DFT results

| Compound | Symmetry | Case | Theory | Remark | Result | experimental value |
|---|---|---|---|---|---|---|
| orthorhombic MoSnO5 | Amm2, #38 | under 5 GPa pressure | r2SCAN+D3(BJ) | doubtful | DOS near E_F (about ±0.2 eV) 0.115 states/eV per atom | - |
| monoclinic NiLiP2O7 | C2, #5 | (100) in-plane biaxial strain of +0.8% | r2SCAN | - | cell volume per atom 10 Å^3/atom | - |
| monoclinic Al5CuCo | Cm, #8 | (010) in-plane biaxial strain of +0.5% | LDA | - | DOS near E_F (about ±0.2 eV) 0.447 states/eV per atom | - |
| high-pressure δ-V2O5 | - | - | LDA | - | calculated E_g^dir 1.396 eV | V2O5 (Pmmn): smallest direct gap 2.3 eV (powder, diffuse reflectance) |
| tetragonal Si5C | I-4m2, #119 | uniaxially strained by +1% along [001] | LDA | - | DOS near E_F (about ±0.2 eV) 0.056 states/eV per atom | - |
| GeSi2C3 | P63mc | - | GLLB-SC | - | harmonic mean of the directional hole effective masses 0.545 mₑ | - |
| tetragonal Ta3CaBa2O9 | P4/mmm, #123 | - | PBE | doubtful | DOS near E_F (about ±0.4 eV) 0.225 states/eV per atom | - |
| trigonal Mo2Nb | P-3m1, #164 | (0001) in-plane biaxial strain of +3.6% | PBEsol | - | lowest zone-center optical phonon frequency (negative if imaginary) 177.3 1/cm | - |
| wurtzite MgTe | P63mc, #186 | under 6 GPa pressure | PBE | - | lowest zone-center optical phonon frequency (negative if imaginary) 21.60 1/cm; average high-frequency dielectric constant 5.582 | - |
| InGaO3 | Cm | +3% uniaxial strain along [001] | PBEsol | - | longest Ga–neighbour distance in the first coordination sphere 2.104 Å; mean lateral strain ε_lat -1.259 % | - |
| trigonal MoSSe | P-3m1, #164 | (0001) in-plane biaxial strain of -1.5% | PBE+D3(BJ) | - | lattice strain perpendicular to the (0001) planes 0.591 % | - |
| cubic Sc3HfN4 | Pm-3m, #221 | uniaxially strained by -1.5% along [001] | MACE-MPA-0 (machine-learned potential) | - | lowest zone-center optical phonon frequency (negative if imaginary) 159.8 1/cm | - |